{"formula": "HfTeF2", "sg": "P4/mmm", "case": "+1% biaxial strain in the (001) plane", "xc": "PET-MAD-S 1.6 (machine-learned potential)", "min. optical phonon freq. at Γ (imag. as negative) [cm⁻¹]": 43.08}
{"formula": "CuAu-ordered GaP0.5As0.5", "xc": "HSE06", "calculated min. direct gap [eV]": 1.823, "measured": "GaP0.5As0.5 (alloy, F-43m): smallest direct gap 2.04 eV (polycrystal, 1e+17 carriers per cm³, 300 K, electroreflectance)"}
{"formula": "Ba2CuTe3", "sg": "P-6", "case": "at 6 GPa", "xc": "PET-OMAD-S (machine-learned potential)", "V/N [Å³ per atom]": 34.7}
{"formula": "CrCl3 (chromium(III) chloride)", "case": "two-dimensional structure", "xc": "PBEsol", "nearest-neighbor distance averaged over all atoms [Å]": 2.324, "vertical distance between the top and bottom atoms [Å]": 2.640, "cell length a [Å]": 5.933, "mean Cl-site bond distance (CN = 2) [Å]": 2.324}
{"formula": "LiScNi2O4", "sg": "#129", "xc": "PBE+U", "maximum site-projected spin moment [μB]": 1.720}
{"formula": "ordered PtGe0.125Si0.875", "sg": "#8", "case": "under biaxial strain of +1% in the (010) plane", "xc": "optB88-vdW", "calculated band gap [eV]": 0.00}
{"formula": "ilmenite-type magnesium metagermanate", "sg": "#148", "xc": "PBE", "V/N [Å³ per atom]": 10.1, "measured": "volume 9.67 Å³/atom (diffraction)"}
{"formula": "Li2ZnSnS4", "sg": "#82", "xc": "SevenNet-0 (machine-learned potential)", "E_form [eV per atom]": -0.91}
{"formula": "Au2In", "sg": "#194", "xc": "PBE+SOC", "N(E) within ~0.2 eV of E_F [states/eV per atom]": 0.294}
{"formula": "L12 MgAg3", "case": "under biaxial strain of +1.5% in the (001) plane", "xc": "optB88-vdW", "N(E) within ~0.2 eV of E_F [states/eV per atom]": 0.285, "mean Fermi velocity ⟨v_F⟩ [10⁵ m/s]": 12.67, "average in-plane stress (tensile positive) [GPa]": 1.043}
{"formula": "Al2SnO5", "sg": "Pnma", "xc": "PBE", "remark": "doubtful: it includes the strain energy of another functional's geometry", "E_form [eV per atom]": -2.38}
{"formula": "ZrSSe", "sg": "#156", "xc": "PBE+D3(BJ)", "c33 [GPa]": 47.56, "c44 [GPa]": 13.39}
{"formula": "LiInSe2 (lithium indium diselenide)", "sg": "#123", "xc": "PBE", "V/N [Å³ per atom]": 22.1}
{"formula": "PtCo5Pd2", "sg": "P3m1", "xc": "MACE-MPA-0 (machine-learned potential)", "G_Hill [GPa]": 68.17, "modulus of elasticity (Hill average) [GPa]": 183.3, "c11 [GPa]": 324.7, "c12 [GPa]": 154.2, "c13 [GPa]": 118.4, "c33 [GPa]": 334.4}
{"formula": "TiYAl2O6", "sg": "#121", "xc": "SevenNet-l3i5 (machine-learned potential)", "min. optical phonon freq. at Γ (imag. as negative) [cm⁻¹]": -262.1}
{"formula": "HfVTi2O8", "sg": "#35", "case": "+1% (100) biaxial strain, out-of-plane dimension fixed", "xc": "PET-OMat-S (machine-learned potential)", "E(ε) − E(0) [meV atom⁻¹]": 3.708, "average in-plane stress (tensile positive) [GPa]": 5.139}
{"formula": "rutile germanium dioxide", "xc": "r²SCAN", "remark": "doubtful: it includes the strain energy of another functional's geometry", "E_form [eV per atom]": -1.85, "measured": "formation enthalpy -580.1 kJ/mol (298.15 K)"}
{"formula": "In2GaScN4", "sg": "#6", "xc": "PBEsol", "calculated band gap [eV]": 0.97}
{"formula": "GaAlIn2N4", "sg": "#25", "xc": "PBE+D3(BJ)", "ρ_calc [g/cm^3]": 6.140, "nearest-neighbor distance averaged over all atoms [Å]": 2.044, "cell length a [Å]": 3.562, "lattice parameter b [Å]": 4.701, "c-axis length [Å]": 6.175, "mean In-site bond distance (CN = 3) [Å]": 2.058}
{"formula": "NiFe", "sg": "#221", "xc": "r²SCAN", "net spin moment [Bohr magnetons per atom]": 1.87, "measured": "Fe0.5Ni0.5 (alloy, Fm-3m): saturation moment per atom 1.56 μB (single crystal, 300 K, disordered, volume magnetization)"}
{"formula": "zinc-blende GaP", "sg": "F-43m", "xc": "PBEsol", "calculated min. direct gap [eV]": 1.819, "measured": "smallest direct gap 2.89 eV (zincblende, 0 K)"}
{"formula": "rock-salt silver fluoride", "xc": "PBEsol", "V/N [Å³ per atom]": 14.6, "measured": "volume 14.89 Å³/atom (diffraction)"}
{"formula": "cubic perovskite lead metastannate", "xc": "mBJ", "remark": "doubtful", "directionally averaged hole effective mass (harmonic mean) [m_0]": 1.671}
{"formula": "rutile tin dioxide", "sg": "#136", "case": "under biaxial strain of +1.2% in the (110) plane", "xc": "PET-MAD-S 1.6 (machine-learned potential)", "V/N [Å³ per atom]": 12.3, "measured": "unstrained SnO2 (P42/mnm): volume 11.91 Å³/atom (diffraction)"}